DFT results

At the SevenNet-l3i5 (machine-learned potential) level, V2RuPt (Pmmm) (superlattice period 4 + 4) shows an average volume per atom of 14.0 Å³ per atom.
According to r²SCAN, Pd2NiPtSi2 (P21/m) (superlattice period 2 + 2) has an average volume per atom of 13.8 Å³ per atom.
According to MACE-MPA-0 (machine-learned potential), In4Bi (P-3m1) has an average volume per atom of 28.8 Å³ per atom.
At the GGA-PBEsol level, V3Mo3Sn2 (R32) (1 + 1 superlattice) shows an average volume per atom of 15.4 Å³ per atom.
According to HSE, ordered LuSb0.5As0.5 (R-3m) has an average volume per atom of 25.6 Å³ per atom.
According to HSE, chalcopyrite ZnSnAs2 (I-42d) has an average volume per atom of 25.5 Å³ per atom. In experiments on ZnSnAs2 (I-42d), the volume is 25.04 Å³/atom (diffraction).
According to MACE-MPA-0 (machine-learned potential), LaRuAl3 (Pm-3m) has an average volume per atom of 21.3 Å³ per atom.
According to MACE-MPA-0 (machine-learned potential), Na4SiGeO6 (Cm) (superlattice period 2 + 2) has an average volume per atom of 13.9 Å³ per atom.